DFT results

B<sub>2</sub>Ba<sub>5</sub>O<sub>6</sub>P<sub>2</sub>Sr [P-6m2]
functional: r²SCAN+D3(BJ)
ω<sub>max</sub>(Γ) of the simulation cell: 1222 cm⁻¹
Sr<sub>3</sub>BPO<sub>3</sub>–Ba<sub>3</sub>BPO<sub>3</sub> mixing energy (P63/mmc endmembers as reference): 0.847 meV/atom

AlIn<sub>4</sub>P<sub>5</sub> [R3m]
functional: GGA-PBEsol
bulk modulus: 70 GPa

NbO<sub>4</sub>Tl [P2/c]
functional: GGA-PBEsol
static dielectric constant ε<sub>0</sub>: 26.7

BiCu<sub>2</sub>LaO<sub>2</sub>Se<sub>2</sub> [P4mm]
functional: HSE
computed minimum direct band gap: 1.071 eV

STe [P1], (001)-plane biaxial strain: -2%
functional: PET-OMat-S+D3(BJ) (machine-learned potential)
strain energy per atom: 1.982 meV/atom
average of the two in-plane principal stresses (tension taken as positive): -0.620 GPa

InY<sub>2</sub>Zn [P4/mmm], uniaxially strained by -1.2% along [001]
functional: MACE-MPA-0 (machine-learned potential)
average volume per atom: 24.8 Å^3/atom

AlAs<sub>3</sub>Ga<sub>2</sub> [P3m1], (0001)-plane biaxial strain: +3.6%
functional: r²SCAN
lowest zone-center optical phonon frequency (negative if imaginary): 40.77 cm⁻¹

NiPt<sub>2</sub>Si<sub>6</sub> [P-3m1]
functional: r²SCAN
density ρ: 7.567 g/cm^3
mean nearest-neighbor separation: 2.397 angstrom
a-axis lattice constant: 3.994 angstrom
c lattice constant: 9.805 angstrom
⟨d⟩ from the Pt site to its 8 NNs: 2.482 angstrom

BeS<sub>4</sub>TeZn<sub>4</sub> [R3m]
functional: PET-MAD-S 1.6 (machine-learned potential)
average volume per atom: 20.2 Å^3/atom

niobium diphosphide (NbP<sub>2</sub>) [C2/m], (001)-plane biaxial strain: -0.5%
functional: PET-OMat-S (machine-learned potential)
average volume per atom: 16.2 Å^3/atom

Ga<sub>3</sub>I<sub>4</sub>InTe<sub>4</sub> [P1]
functional: r²SCAN+D3(BJ)
average volume per atom: 36.7 Å^3/atom

Mg<sub>4</sub>S<sub>3</sub>Se<sub>2</sub>Zn [R3m]
functional: HSEsol
electron band mass: 0.21 m0

tetrataenite (FeNi), uniaxially strained by -1.5% along [100]
functional: r²SCAN
average volume per atom: 11.1 Å^3/atom
observed: unstrained FeNi (P4/mmm): volume = 11.49 Å³/atom (diffraction)

Au<sub>2</sub>Ge<sub>2</sub>ScY [P3m1], (0001)-plane biaxial strain: +1.6%, cell clamped out of plane
functional: GGA-PBEsol
remark: without LO-TO splitting
highest optical phonon frequency at Γ: 226 cm⁻¹

CaLaAu2As2 [P-3m1]
functional: GGA-PBEsol
lowest zone-center optical phonon frequency (negative if imaginary): 50.37 cm⁻¹

GaOPZn [Pca2<sub>1</sub>]
functional: LDA
remark: doubtful: it includes the strain energy of another functional's geometry
enthalpy of formation: -0.97 eV atom⁻¹